{"compound": "rhombohedral NiAuIn₂", "space_group": "No. 160", "method": "HISS", "calculated band gap [eV]": 0.00}
{"compound": "tetragonal ordered MgS₀.₈Te₀.₂", "space_group": "No. 119", "system": "+1% biaxial strain parallel to (001)", "method": "r²SCAN", "calculated band gap [eV]": 2.34}
{"compound": "tetragonal ZrPdAg", "space_group": "No. 107", "method": "GGA-PBEsol", "calculated band gap [eV]": 0.00}
{"compound": "orthorhombic La₂NiZn", "space_group": "No. 38", "system": "under an applied pressure of 3 GPa", "method": "PBEsol+DMFT", "calculated band gap [eV]": 0.00}
{"compound": "LaCu2InO4", "space_group": "P-3m1", "system": "+1.5% biaxial strain in the (0001) plane", "method": "HISS+SOC", "calculated band gap [eV]": 2.35}
{"compound": "cubic RuRh₇", "space_group": "No. 225", "method": "revTPSS", "calculated band gap [eV]": 0.00}
{"compound": "tetragonal Sr₃PbTe₄", "space_group": "No. 123", "method": "LDA", "calculated band gap [eV]": 1.23}
{"compound": "monoclinic BaAg₂SnS₂Se₂", "space_group": "No. 5", "system": "+2% biaxial strain parallel to (001)", "method": "r²SCAN", "calculated band gap [eV]": 0.73}
{"compound": "cubic hafnium(IV) oxide", "space_group": "No. 205", "system": "same cell size and shape as PtO₂", "method": "HSE", "calculated band gap [eV]": 5.77, "lab value": "unstrained HfO2 (phase not stated): band gap 5.78 eV"}
{"compound": "tetragonal NaYW₂O₈", "space_group": "No. 82", "method": "GGA-PBEsol", "calculated band gap [eV]": 3.83}
{"compound": "cubic Ba₂GaVO₆", "space_group": "No. 225", "method": "r²SCAN", "calculated band gap [eV]": 1.80}
{"compound": "ZrZn2Si", "space_group": "P4/mmm", "system": "on the lattice of TiZn2Si", "method": "HSE", "calculated band gap [eV]": 0.00}
{"compound": "orthorhombic CaAlSi", "space_group": "No. 74", "method": "HSE", "calculated band gap [eV]": 0.00, "lab value": "CaAlSi (P-6m2): band gap 0 eV (a metal, no gap)"}
{"compound": "SrCr2Sb2", "space_group": "P-3m1", "method": "PBEsol+DMFT", "calculated band gap [eV]": 0.00}
{"compound": "Sr3YAl8", "space_group": "P3m1", "system": "on the lattice of Ca3YAl8", "method": "AM05", "calculated band gap [eV]": 0.00}
{"compound": "rhombohedral ordered Ta₀.₅Nb₀.₅C", "space_group": "No. 160", "method": "optB86b-vdW", "calculated band gap [eV]": 0.00}
{"compound": "rhombohedral MgLa₂ZrO₆", "space_group": "No. 146", "method": "r²SCAN", "remark": "doubtful", "calculated band gap [eV]": 4.76}
{"compound": "trigonal P₂O₂S", "space_group": "No. 164", "method": "vdW-DF-cx", "calculated band gap [eV]": 0.00}
{"compound": "tetragonal Pb₆CdSe₇", "space_group": "No. 139", "system": "-1% biaxial strain parallel to (110)", "method": "GGA-PBEsol", "calculated band gap [eV]": 0.24}
{"compound": "orthorhombic MgCd₂Zn₂Se₅", "space_group": "No. 44", "method": "HISS", "calculated band gap [eV]": 2.52}
{"compound": "W2SnMoS8", "space_group": "P3m1", "method": "HISS", "calculated band gap [eV]": 0.56}
{"compound": "trigonal LiAgPbF₆", "space_group": "No. 149", "method": "HSE", "calculated band gap [eV]": 2.64}
{"compound": "monoclinic K₂WO₂F₄", "space_group": "No. 12", "method": "HSE", "calculated band gap [eV]": 4.27}
{"compound": "orthorhombic Mn₃Fe₂NiAl₆", "space_group": "No. 65", "method": "HSE", "remark": "doubtful: it relaxed to a cell whose proportions differ from the given one's by over 8%", "calculated band gap [eV]": 0.00}
{"compound": "monoclinic In₃Al₂SbTe₆", "space_group": "No. 12", "method": "HSE", "calculated band gap [eV]": 0.00}
{"compound": "BiSbSeTe2", "space_group": "P2/m", "system": "-1.5% uniaxial strain along [010]", "method": "HSE12", "calculated band gap [eV]": 0.67}
{"compound": "tetragonal Ti₂Cu₂Si₂AsP", "space_group": "No. 99", "method": "HSE", "calculated band gap [eV]": 0.00}
{"compound": "rhombohedral Y₂VPt₃", "space_group": "No. 166", "method": "r²SCAN", "calculated band gap [eV]": 0.00}
{"compound": "orthorhombic Lu₂Sc₂S₄BrCl₃", "space_group": "No. 42", "method": "rVV10", "calculated band gap [eV]": 2.04}
{"compound": "trigonal YAgSeS", "space_group": "No. 156", "method": "HSE", "calculated band gap [eV]": 2.65}
{"compound": "monoclinic Zr₄V₃CrGe₄", "space_group": "No. 12", "system": "under an applied pressure of 15 GPa", "method": "GGA-PBEsol", "calculated band gap [eV]": 0.00}
{"compound": "hexagonal TaNi₆Si₄", "space_group": "No. 187", "method": "HSE12s", "calculated band gap [eV]": 0.00}